Calculated properties

DFT-PBEsol run on Ba8Sn4S15 [Pca21] finished: formation energy = -1.5 eV per atom
DFT-HSE06 run on rutile tin(IV) oxide, r2SCAN-optimized structure (remark: on the structure from r²SCAN, of the electrons alone, at long wavelengths) finished: refractive index = 1.98, birefringence = 0.0937 [experiment: refractive index = 1.997 (tetragonal, 293 K), size of the birefringence = 0.098 (cassiterite, at 589 nm)]
DFT-r2SCAN run on GdNi [Cmcm, no. 63] finished: formation energy = -0.3 eV per atom [experiment: formation enthalpy = -60.6 kJ/mol, or -0.314 eV/atom (powder, direct synthesis calorimetry)]
HSE06+D3 run on AlH3 (aluminum trihydride) [R-3c, no. 167] finished: lattice constant a = 4.291 Å, lattice constant c = 11.651 Å [experiment: a = 4.449, c = 11.804 Å (powder)]
HSEsol run on scheelite hafnium germanate finished: calculated band gap = 6.3 eV
revTPSS run on ICl (iodine(I) chloride) [P21/c, no. 14] (remark: it relaxed far from the starting structure) finished: calculated band gap = 2.3 eV
revPBE+D3 run on CInZr2 MAX phase finished: volume = 18 Å³ per atom
revPBE+D3 run on B1 barium monoselenide finished: bulk modulus = 38 GPa [experiment: bulk modulus = 36 GPa (NaCl type, mean cation polyhedral modulus, equals crystal's by symmetry)]